{"compound": "NaCu7O4", "space_group": "C2/m", "method": "DFT-r2SCAN", "average distance from the Na site to its 2 nearest neighbors [Å]": 2.180}
{"compound": "wurtzite indium arsenide", "system": "ε_[0001] = +3%, uniaxial", "method": "r2SCAN+D4", "atomic volume [Å^3/atom]": 28.7, "lab value": "unstrained InAs (F-43m): volume 27.79 Å³/atom (diffraction)"}
{"compound": "RuRh2In3", "space_group": "I4/mmm", "system": "under biaxial strain of +2.25% in the (001) plane", "method": "DFT-r2SCAN", "atomic volume [Å^3/atom]": 16.9}
{"compound": "Rb2CaF2I2", "space_group": "I4/mmm", "method": "DFT-PBEsol", "lowest zone-center optical phonon frequency (negative if imaginary) [cm^-1]": 36.56}
{"compound": "MoNi3Si5", "space_group": "P3m1", "method": "AM05", "density of electronic states g(E) within roughly 0.2 eV on either side of the Fermi level [states/eV per atom]": 0.382}
{"compound": "Bi2Si3O9", "space_group": "P6_3/m", "system": "at p = 6 GPa", "method": "DFT-PBEsol", "conduction-band effective mass [m_0]": 1.03}
{"compound": "La2Ni3Pd4", "space_group": "Fmmm", "method": "DFT-PBEsol", "lowest zone-center optical phonon frequency (negative if imaginary) [cm^-1]": 32.43}
{"compound": "NdNi4Cu", "space_group": "Cmmm", "system": "under biaxial strain of -1.5% in the (001) plane", "method": "DFT-PBEsol", "remark": "doubtful: the run may have ended in a false, metastable or unconverged electronic or spin state", "net magnetization [Bohr magnetons per atom]": 0.43}